[DFT (PBE)] WTa in Cmmm, #65: density of states N(E) averaged over approximately E_F ± 0.2 eV = 0.756 states/eV per atom, Fermi-surface average of v_F = 6.336 10⁵ m/s
[PBE+D3] SnO in Pmn2_1, #31, O-site F (FO), biaxial ε_∥ = -0.5% on (010), 25% F: calculated largest gap near E_F = 1.112 eV, calculated HOMO-LUMO energy gap ΔE_HL = 0.000 eV [experimental value: undoped SnO (P4/nmm): band gap = 0.7 eV (indirect, approximate)]
[SevenNet-0 (machine-learned potential)] AlGa4PN4 in Imm2, #44: V/N = 13 A^3/atom
[DFT (PBEsol)] Hf2Al8ZnMgN12 in Cm, #8 (remark: doubtful: the cell and its end members may not have kept one structure): mixing energy relative to MgAl4HfN6 and ZnAl4HfN6 in the Cm structure = 0.123 meV per atom
[SevenNet-l3i5 (machine-learned potential)] ordered BiSb0.5As1.5 in Cm, #8: V/N = 30 A^3/atom
[optB88-vdW] SnNbBa2O6 in P4/mmm, #123, neutral O-site vacancy (VO) (next to 2 Sn), 30-atom supercell: density of states N(E) averaged over approximately E_F ± 0.4 eV = 0.072 states/eV per atom
[DFT (PBE)] MoGeSi in Cmcm, #63, Mo-site W (WMo), doped with 8.33% tungsten: lattice parameter along the a axis = 4.642 angstrom, unit-cell edge length b = 8.074 angstrom, cell length c = 4.635 angstrom, average nearest-neighbor distance at the 10-coordinate dopant site = 2.681 angstrom, per-atom volume change ΔV/V_0 = 0.044 %
[rev-vdW-DF2] SnNbS4 in P2/m, #10, two-dimensional crystal, thickness 1 layer: density of states N(E) averaged over approximately E_F ± 0.2 eV = 0.470 states/eV per atom
[DFT (PBE)] (100)-oriented PbFCl-type BaFI surface, film 4.6 angstroms in thickness: E_surf = 0.2 J m⁻²
[DFT-LDA] L12 Al3Ta, Al-site Au (AuAl), 1-in-24 replacement: density of states N(E) averaged over approximately E_F ± 0.4 eV = 0.567 states/eV per atom
[GFN1-xTB (tight binding)] VTi4HfN6 in P3m1, #156: polycrystalline shear modulus in the Voigt-Reuss-Hill approximation = 106.9 GPa, Hill Young's modulus E_H = 276.8 GPa, elastic modulus C11 = 392.6 GPa, elastic modulus C12 = 190.4 GPa, elastic modulus C13 = 130.5 GPa, elastic modulus C33 = 345.8 GPa
[DFT (PBE)] AlScO3 in Cm, #8: V/N = 11 A^3/atom [experimental value: AlScO3 (Pnma): volume = 9.30 Å³/atom (diffraction)]
[MACE-MPA-0 (machine-learned potential)] ordered Sc0.5In0.5N in R-3m, #166, In-site Zr (ZrIn), +1.6% biaxial strain in the (0001) plane (cubic {111}), 1 in 7 substituted: energy of substitution = -3.9 eV
[DFT (PBEsol)] AuAg3, (111) slab, ≈9 Å thick, Au → Sb substitution at the outermost Au sites (remark: doubtful): density of states N(E) averaged over approximately E_F ± 0.2 eV = 0.502 states/eV per atom
[DFT (PBEsol)] Al2Ga in C2/m, #12: V/N = 17 A^3/atom
[DFT (PBE)] WS2 in P6_3/mmc, #194, two-dimensional crystal, 4 monolayers: hole eff. mass (directional harmonic avg.) = 0.613 mₑ
[AM05] ordered Sn0.25Si0.25Ge0.5 in R3m, #160: density of states N(E) averaged over approximately E_F ± 0.4 eV = 0.074 states/eV per atom
[DFT (PBE)] (010)-oriented ordered Cd0.25Zn0.75O surface in Cm, #8, film 8.3 angstroms in thickness: ionization potential = 5.8 eV
[HSE06@PBE] In4Ag2LiNaS8 in C2, #5: calculated bandgap energy = 2.2 eV
[HSE06@PBE] Li4SiGe3O10 in P1: calculated bandgap energy = 5.8 eV
[PBE+D3(BJ)] VTiS4 in P2/m, #10, two-dimensional crystal, 2 monolayers: E_vac − E_F = 5.7 eV
[DFT-LDA] Sc2AlN3 in P-3m1, (10-10) surface, 5.4 Å film (remark: doubtful: it includes the strain energy of another functional's geometry): E_surf = 2.9 J m⁻²
[DFT (PBE)] ordered InSb0.25As0.75 in P-43m, #215: V/N = 32 A^3/atom
[PET-OMat-S (machine-learned potential)] VSiC2 in P3m1, (11-20) surface, 7.8 Å film: E_surf = 2.2 J m⁻²